Benchmark for C12H6N2O2S2 (P21/c)

Volume
- calculated, rVV10: 11.25 Å³/atom
- calculated, PET-MAD-S 1.6+D3(BJ) (machine-learned potential): 11.36 Å³/atom
- calculated, r2SCAN+D3(BJ): 11.23 Å³/atom
- calculated, r2SCAN+rVV10: 11.1 Å³/atom
- measured: 11.47 Å³/atom (171 K, diffraction)